DFT results

yttrium scandium indium nitride YSc2InN4 [P2/m], -0.5% [001] uniaxial strain by DFT-PBE (remark: without LO-TO splitting) => ω_max(Γ) 597 cm^-1
InAl2BN4 [P3m1] by DFT (LDA) => computed lowest direct band-gap energy E_dir 1.191 eV
LiGeTaO5 [C2/c], +2.4% strain along the [010] axis, no transverse cell relaxation by DFT-PBE => average electron effective mass 1.03 m_0
strontium calcium niobium oxide SrCaNb2O6 [P4/mmm] by revPBE => electronic DOS in a window of about ±0.2 eV centered on the Fermi energy 0.256 states/eV per atom
CoFe [Cmmm] by PET-OMat-S (machine-learned potential) => V/N 11.4 Å³/atom [expt.: CoFe (Pm-3m): volume = 11.66 Å³/atom (diffraction)]
B4 MgSe by PET-OMat-S (machine-learned potential) => energy difference ΔE with respect to the zincblende phase -4.09 meV atom⁻¹
zirconium titanium oxide ZrTi3O8 [Cm], pressurized to 5 GPa by DFT-r2SCAN => computed lowest direct band-gap energy E_dir 3.514 eV
As2O5 [Cmmm] by DFT-PBEsol => density 4.952 g/cm³, average nearest-neighbor distance 1.797 Å, unit cell dimension a 3.691 Å, lattice parameter b 11.85 Å, cell length c 3.523 Å, avg. NN distance at the As site (6 neighbors) 1.841 Å [expt.: As2O5 (phase not stated): density = 4.32 g/cm³ (described as amorphous powder)]
HgGeSe2 [Pmn21], +2.4% biaxial strain in the (001) plane by DFT-PBEsol => longest Se–X distance (X = first-shell neighbor) 3.122 Å, strain along the (001) plane normal -0.917 %
GeSe [P63/mmc] by MACE-MPA-0 (machine-learned potential) (remark: doubtful: it includes the strain energy of another functional's geometry) => total energy with respect to the NaCl-type structure 29.33 meV atom⁻¹
tetragonal WO3 [P4/nmm], +3% shear, axes [001] and [110] by GLLB-SC (remark: doubtful) => average electron effective mass 0.37 m_0 [expt.: unstrained WO3 (P21/c): electron mass = 0.9 m_e (298 K, approximate value)]
naquite (FeSi) by DFT (LDA) => V/N 10.5 Å³/atom
Ga2NAs [P3m1], ε_biax = +2.4% in the (0001) plane by DFT-HSE06 => computed bandgap energy 0.00 eV
KH2PO3S [Cm], ε_biax = -0.5% in the (010) plane by DFT-PBEsol => lowest zone-center optical phonon frequency (negative if imaginary) 84.96 cm^-1, mean high-frequency relative permittivity 2.810, zero-frequency electronic refractive index (directional average) 1.676
1T-HfS2 [P-3m1] by PBE+D3(BJ) => density 6.211 g/cm³, average nearest-neighbor distance 2.542 Å, unit cell dimension a 3.607 Å, cell length c 5.758 Å, avg. NN distance at the S site (3 neighbors) 2.542 Å [expt.: density = 6.03 g/cm³ (hexagonal, theoretical density), a = 3.63 Å (1T)]
hafnium zirconium oxide Hf2ZrO6 [P-3m1] by DFT-PBE (remark: doubtful: it includes the strain energy of another functional's geometry) => formation energy per atom -3.45 eV per atom
LiAg3Pd2H4 [Amm2], +2% uniaxial strain along [100] by PET-MAD-S 1.6 (machine-learned potential) => V/N 11.3 Å³/atom
B5P3As2 [R3m] by DFT (LDA) => V/N 12.1 Å³/atom
magnesium zinc oxide Mg2Zn3O5 [R-3m], +1% [11-20] uniaxial strain by DFT-PBE => average electron effective mass 0.25 m_0
CuTe2Cl, 2D sheet by HSE06+D3(BJ) => computed lowest direct band-gap energy E_dir 2.122 eV
Fe4Co5Pd intermetallic [Cmmm] by SevenNet-0 (machine-learned potential) (remark: doubtful: it relaxed to a cell whose proportions differ from the given one's by over 8%) => lowest zone-center optical phonon frequency (negative if imaginary) -72.00 cm^-1
Al2Ga6Te3Se3S2 [Pm], at 3 GPa by r2SCAN+D3(BJ) => directional harmonic mean hole mass ⟨1/mh*⟩⁻¹ 0.299 m_0
tantalum niobium nitride TaNb2N3 [Immm] by DFT-PBE => V/N 10.8 Å³/atom
CoFe3B2 [Fmm2] by MACE-MPA-0 (machine-learned potential) => bulk modulus 233 GPa